At the MS-B86bl level, Ca₂Al₂S₅ (Ima2) (remark: doubtful) shows a hole mass (harmonic mean over directions) of 0.681 m_e.

According to SCAN, Ta₂GaB (P6₃/mmc) has a density of states within about 0.2 eV of the Fermi level of 0.202 states/eV per atom.

According to PBEsol, Ca₆Al₂N (C2/m) has a volume of 26.6 Å³/atom.

According to HSE06, NiNbVO₆ (P1) (remark: doubtful) has an electron effective mass of 2.38 m_e.

At the PBEsol level, ZrTi (P6̄m2) (SL with (m, n) = (1, 1)) shows a density of states within about 0.4 eV of the Fermi level of 1.294 states/eV per atom, a Drude plasma energy (mean over directions) of 3.696 eV, a Drude plasma energy (in the basal plane) of 3.835 eV, a Drude plasma energy (along c) of 3.403 eV, a resistivity times mean free path, ρλ (mean over directions) of 14.09 10⁻¹⁶ Ω m² and a resistivity times mean free path, ρλ (in the basal plane) of 14.09 10⁻¹⁶ Ω m².

At the r²SCAN level, PtPdGeSi (Pmn2₁) (with the lattice vectors of PtNiGeSi) shows an electron-phonon coupling constant λ of 0.294 and an electrons' mean free path at 300 K of 11.55 nm.

According to PET-OMAD-S (machine-learned potential), BaCaCu (P4/nmm) has a bulk modulus of 21 GPa.

When AgAlO2 (R-3m) is measured, the band gap is 3.2 eV (3-layer polytype, powder, diffuse reflectance). At the evGW0@r2SCAN level, delafossite AgAlO₂ (R3̄m) shows a computed band gap of 3.08 eV.

According to r²SCAN, FeCuN (P4/nmm) has a magnetic moment of 1.20 μB/atom.

According to SevenNet-0+D3(BJ) (machine-learned potential), La₂Pb₂S₃OCl₂ (Pm) has an elastic Debye temperature of 144.9 K.

According to SevenNet-l3i5 (machine-learned potential), TiV4W (F-43m) (-1% biaxial strain in the (001) plane) (remark: without LO-TO splitting) has a highest zone-center phonon of 289 cm-1.

At the GFN1-xTB (tight binding) level, In₂Ga₂N₃As (Pmm2) ((010) biaxial strain, ε_∥ = +3.6%, ε_⊥ = 0) shows a lowest optical phonon at the zone centre (negative if imaginary) of 34.38 cm⁻¹.

According to WC, CoGeN2 (P63/mmc) has a computed band gap of 0.00 eV.

At the r²SCAN level, CaMg₆Y (P6̄m2) shows a volume of 25.9 Å³/atom.

According to PBEsol, TaNb₂RuN₄ (P3m1) (remark: without LO-TO splitting) has a highest zone-center phonon of 633 cm-1.

At the HISS level, LaPtBiO₆ (P312) shows a volume of 14.3 Å³/atom.